DFT results

* K2PtCl4 (P4/mmm): GGA-PBE calculated smallest direct gap 1.908 eV
* Al1 O6 V3 (R3): PW91 volume 20 Å³/atom
* C1 Mo1 O1 W1 (P3m1): PET-OMAD-S (machine-learned potential) elastic constant C11 265.0 GPa, elastic constant C12 187.8 GPa, elastic constant C13 248.6 GPa, elastic constant C33 486.5 GPa, elastic constant C44 -36.74 GPa
* Ag1 Cr1 Se1 Te1 (R3m), -1.5% biaxial strain in the (0001) plane: MS2 (remark: doubtful: it includes the strain energy of another functional's geometry) energy relative to the unstrained cell 5.172 meV/atom
* L12 Fe<sub>3</sub>Pd, spins ferromagnetic: GGA-PBEsol lattice constant a 3.669 Å, density 9.213 g/cm³, mean distance to the nearest neighbour 2.594 Å; vs measured: Fe3Pd (Pm-3m): a = 3.818 Å (diffraction)
* Bi2 Cl1 La1 O4 (P4/mmm), +2.25% shear strain between [110] and [001]: PET-OMat-S (machine-learned potential) (remark: without LO-TO splitting) top optical phonon 517 cm-1
* Ag1 In1 (P-6m2): GGA-PBEsol lowest optical phonon at the zone centre (negative if imaginary) 75.70 cm⁻¹
* rock-salt VN (Fm-3m): GGA-PBEsol lattice constant a 4.088 Å, density 6.315 g/cm³, mean distance to the nearest neighbour 2.044 Å; vs measured: a = 4.139 Å (face centred cubic), density 6.11 g/cm³ (cubic)
* In2 O3 (Fdd2): GGA-PBEsol density 7.524 g/cm³, mean distance to the nearest neighbour 2.120 Å, lattice constant a 10.35 Å, lattice constant b 14.95 Å, lattice constant c 3.170 Å, mean distance from the In site to its 4 nearest neighbours 2.168 Å; vs measured: In2 O3 (bcc, Ia-3): density 7.18 g/cm³
* alpha-GeTe (R3m), +1.5% biaxial strain in the (0001) plane: GGA-PBE volume 29 Å³/atom; vs measured: unstrained GeTe (Fm-3m): volume 27.16 Å³/atom (diffraction)
* Cs3IBr2 (P-6m2): PBEsol+D3(BJ) energy of formation -2.0 eV/atom
* Ge1 Si2 (I-4m2), -1% biaxial strain in the (001) plane: MACE-MPA-0 (machine-learned potential) (remark: without LO-TO splitting) top optical phonon 399 cm-1
* Ge8 Si5 Ta3 (Pmm2): GGA-PBE energy of formation 0.5 eV/atom
* Al3 In1 O6 (Cm), -1% biaxial strain in the (001) plane: PW91 hole mass (harmonic mean over directions) 2.696 m_e
* alpha-Ti<sub>3</sub>AlC<sub>2</sub>: GGA-PBEsol density of states within about 0.4 eV of the Fermi level 0.324 states/eV per atom
* In1 N3 Sc2 (I4/mmm), -0.75% uniaxial strain along [110]: MACE-MPA-0+D3(BJ) (machine-learned potential) energy relative to the unstrained cell 0.620 meV/atom, uniaxial stress, positive in tension -2.290 GPa
* Lu2Ru2GeSi (Pmn21): LAK density of states within about 0.4 eV of the Fermi level 0.606 states/eV per atom
* Ca1 Mn1 Te2 (C2/m), -0.75% uniaxial strain along [010]: GGA-PBE lattice constant a 7.525 Å, lattice constant b 4.274 Å, lattice constant c 7.506 Å, density 5.113 g/cm³, mean distance to the nearest neighbour 2.987 Å, shortest distance from Mn to its first shell of neighbours 2.926 Å
* Hf1 S1 Se1 (R3m): GGA-PBE hole mass (harmonic mean over directions) 0.335 m_e
* Al4 As3 Ga4 Sb5 (P3m1): GGA-PBE volume 28 Å³/atom
* Pd2 Ru1 Si8 Ti1 (P2/m), at 4 GPa: r2SCAN meta-GGA volume 15 Å³/atom
* Cr1 K1 O7 P2 (C2), on the lattice of KCrAs2O7: HSE06 hybrid DFT calculated band gap 4.5 eV
* Ge1 O8 Si2 Ti1 (Immm), -2% biaxial strain in the (100) plane: DFT-LDA hole mass (harmonic mean over directions) 1.348 m_e
* Al1 Ga2 P3 (P-3m1), on the lattice of In2AlP3: GGA-PBE mean distance to the nearest neighbour 2.659 Å, mean distance from the Ga site to its 6 nearest neighbours 2.724 Å
* La1 Os3 Pb2 (P6/mmm): GGA-PBE volume 21 Å³/atom
* Na2Cu2WO6 (C2/m): GGA-PBEsol mean distance from the W site to its 6 nearest neighbours 1.937 Å
* As1 Ho1 (Fm-3m): PET-OMat-S (machine-learned potential) (remark: not the ground state) volume 24 Å³/atom; vs measured: volume 24.02 Å³/atom (diffraction)
* Pt2CuAl (P4/mmm), +3.6% uniaxial strain along [001]: DFT-LDA density of states within about 0.2 eV of the Fermi level 0.212 states/eV per atom, energy relative to the unstrained cell 8.445 meV/atom, uniaxial stress, positive in tension 5.727 GPa
* Al1 Ga1 N2 (P3m1), -2.4% biaxial strain in the (10-10) plane: GGA-PBE lattice constant c 15.06 Å, density 4.771 g/cm³, mean distance to the nearest neighbour 1.901 Å, shortest distance from Al to its first shell of neighbours 1.881 Å, longest distance from Al to its first shell of neighbours 1.916 Å, strain normal to the (10-10) plane 1.526 %
* Hf2 Nb1 Si4 Ti1 (Pm): GGA-PBEsol density of states within about 0.2 eV of the Fermi level 0.419 states/eV per atom
* As1 Ga2 N4 Sb3 (Imm2): MACE-MPA-0 (machine-learned potential) (remark: without LO-TO splitting) top optical phonon 600 cm-1
* L12 Pt<sub>3</sub>Ga (Pm-3m): PET-MAD-S 1.6 (machine-learned potential) bulk modulus 214 GPa